[vdW-DF-C09] InN (F-43m), at 10 GPa: calculated energy gap = 0.00 eV; vs experiment: InN (zincblende, F-43m) at ambient pressure: band gap 0.61 eV (direct)
[HSE] rhombohedral HfSTe (No. 166), at 8 gigapascals: calculated energy gap = 0.00 eV
[HSE] monoclinic Sc₂Nb₂Fe₂SiGe₃ (No. 8), (100)-plane biaxial strain: +1.5%, cell clamped out of plane: calculated energy gap = 0.00 eV
[HSE] orthorhombic Mo₃Au₅ (No. 65), at 6 gigapascals: calculated energy gap = 0.00 eV
[B1WC] rhombohedral MgZnPbTiO₆ (No. 146), fixed MgZnPbMnO₆ cell: calculated energy gap = 3.27 eV
[r2SCANh] cubic titanium disulphide: calculated energy gap = 0.29 eV; vs experiment: TiS2 (CdI2 type, P-3m1): band gap 0.3 eV (single crystal)
[DFT-LDA] tetragonal HfSnO₄ (No. 119): calculated energy gap = 3.15 eV
[r²SCAN] LaBi2O4Cl (P4/mmm), +1% biaxial strain in the (001) plane, other dimensions held: calculated energy gap = 1.58 eV; vs experiment: unstrained LaBi2O4Cl (P21/c): band gap 2.79 eV (powder, optical absorption edge)